First-principles data

- tetragonal K₂BeSnSe₄ (No. 121): HSE06 theoretical direct band gap 2.96 eV
- tetragonal CuMgBeAlS₄ (No. 82): HSE06 theoretical direct band gap 3.50 eV
- tetragonal Cs₈Li₅Cu₃Te₈ (No. 115): HSE06+D3 theoretical direct band gap 2.20 eV, theoretical E_gap with SO coupling 1.85 eV, ρ_calc 5.20 g cm⁻³, formation energy with respect to competing phases 21 meV/atom
- CsTaW3Se2S6 (P63/mmc): HSE06 theoretical direct band gap 1.94 eV
- Ga5Cr7O17 (Cmcm): r2SCAN+U theoretical direct band gap 2.24 eV
- tetragonal MgSiSb₂ (No. 122): HSEsol theoretical direct band gap 1.36 eV, theoretical E_gap with SO coupling 1.21 eV, ρ_calc 4.18 g cm⁻³, formation energy with respect to competing phases 102 meV/atom
- CsGaSe₂-mC16: HSE06 theoretical direct band gap 3.63 eV, theoretical E_gap with SO coupling 3.53 eV
- orthorhombic Sr₄SiTeSe (No. 24): r2SCANh theoretical direct band gap 1.56 eV, ρ_calc 4.25 g cm⁻³, formation energy with respect to competing phases 75 meV/atom
- Y2Mn2O7 (Fd-3m): HSE06 theoretical direct band gap 2.78 eV, ρ_calc 5.52 g cm⁻³, formation energy with respect to competing phases -21 meV/atom
- monoclinic niobium pentoxide (Nb₂O₅) (No. 12): HSE06 theoretical direct band gap 4.09 eV [observed: Nb2O5 (orthorhombic, Pbam): band gap 3.5 eV]
- monoclinic LiLaO₂ (No. 14): HSE06 theoretical direct band gap 5.47 eV, theoretical E_gap with SO coupling 5.18 eV
- monoclinic Ce₂Mo₃O₁₂ (No. 15): HSE06 theoretical direct band gap 2.87 eV, theoretical E_gap with SO coupling 2.82 eV
- tetragonal silicon (Si) (No. 92): r2SCAN+rVV10 theoretical direct band gap 1.80 eV [observed: Si (diamond, Fd-3m): smallest direct gap 3.45 eV (single crystal, onset of direct transitions)]
- CaFe2O4-type BaLa₂O₄: HSE06 theoretical direct band gap 4.59 eV
- monoclinic Ca₂Ag₂Bi₂Ge₂(OH)₂S₇ (No. 11): HSE06 theoretical direct band gap 1.49 eV
- trigonal Be₇H₁₂F₂ (No. 145): HSE06 theoretical direct band gap 7.44 eV
- orthorhombic CuHgBe₂GaTe₅ (No. 20): HSE06 theoretical direct band gap 1.63 eV, theoretical E_gap with SO coupling 1.38 eV
- tetragonal Ga₂AlN₃ (No. 115): HSE06 theoretical direct band gap 3.33 eV, theoretical E_gap with SO coupling 3.33 eV [observed: Ga2AlN3 (alloy, P63mc): band gap 4.09 eV (film, photoluminescence peak)]
- YBiS3 (Pnma): HSE06 theoretical direct band gap 2.35 eV, theoretical E_gap with SO coupling 1.72 eV
- CuVMoTeO8 (P-1): HSE06 theoretical direct band gap 1.94 eV
- Sr4Ag2O5 (C2/m): HSE06 theoretical direct band gap 3.60 eV, ρ_calc 5.53 g cm⁻³, formation energy with respect to competing phases 35 meV/atom
- orthorhombic AgTaMoS₄ (No. 63): HSE06 theoretical direct band gap 1.18 eV
- h-yttrium indium oxide: HSE06 theoretical direct band gap 3.87 eV
- orthorhombic SrAg₂GeSe₄ (No. 23): HSE06 theoretical direct band gap 0.76 eV
- triclinic GeAs₂O₇ (No. 1): r2SCAN+rVV10 theoretical direct band gap 3.29 eV
- triclinic Bi₂Zr₅O₁₃ (No. 2): HSE06 theoretical direct band gap 4.42 eV
- monoclinic Tl₂Nb₄O₁₁ (No. 15): HSE06 theoretical direct band gap 3.16 eV, theoretical E_gap with SO coupling 3.02 eV
- monoclinic LiAg₂GaF₆ (No. 14): HSE06 theoretical direct band gap 4.18 eV
- rhombohedral Zr₁₅WO₉N₁₆ (No. 146): PBEsol theoretical direct band gap 2.03 eV
- tetragonal Be₂GeSiAs₄ (No. 82): HSE06 theoretical direct band gap 1.69 eV
- monoclinic La₆Ac₂O₁₀NF (No. 6): HSE06 theoretical direct band gap 3.94 eV, theoretical E_gap with SO coupling 3.82 eV
- triclinic Sr₅GdYAl(BO₃)₆ (No. 1): HSE06 theoretical direct band gap 2.08 eV